crystal; space group; case; method; remark; result; experiment
Sc3LaO6; R3; -; MACE-MPA-0 (machine-learned potential); -; incompressibility 136 GPa; -
Sn₃Si₂C₃; Amm2; -; PBE; -; "density 5.020 g/cc; average nearest-neighbor distance 2.007 Å; length of lattice vector a 3.432 Å; lattice parameter b 6.206 Å; lattice constant c 13.92 Å; average distance from the Sn site to its 2 nearest neighbors 2.274 Å"; -
W₃MoGeSi₇; Cm; -; PET-MAD-S 1.6 (machine-learned potential); -; "Hill-averaged shear modulus GH 170.5 GPa; Young's modulus E in the Hill approximation 396.7 GPa; Poisson's ratio (Hill) 0.163; speed of sound (longitudinal, polycrystalline) 6.721 km/s; speed of sound (shear waves, polycrystal) 4.264 km/s; Debye temperature ΘD from the average sound velocity 586.0 K"; -
intermetallic Au₂Mg; I4/mmm; -; PBEsol+D3(BJ); -; formation energy -0.49 eV/atom; -
indium scandium oxide (InScO₃); P3m1; -; LDA; -; lowest zone-center optical phonon frequency (negative if imaginary) 140.4 1/cm; -
cuprous oxide (Cu₂O); Pn3̄m; -; PBE+U; -; "C44 9.32 GPa; Poisson's ratio (Hill) 0.461; speed of sound (longitudinal, polycrystalline) 4.212 km/s; speed of sound (shear waves, polycrystal) 1.137 km/s; Debye temperature ΘD from the average sound velocity 163.9 K"; C44 = 10.9 GPa (4 K, ultrasonic pulse echo), Poisson's ratio = 0.453 (Cu2O type, 293 K, Hill average from single-crystal elastic constants, ultrasonic pulse), longitudinal speed of sound = 4.5 km/s (single crystal), Debye temperature = 188 K
Pd₂GeSi; P2₁; (100)-plane biaxial strain: +3%; PBEsol; doubtful; elastic strain energy 12.13 meV atom⁻¹; -
zirconium monochloride (ZrCl); -; atomically thin sheet, in-plane εxx = εyy = +1.6%; PBEsol; doubtful; density of states N(E) averaged over approximately EF ± 0.2 eV 0.220 states/eV per atom; -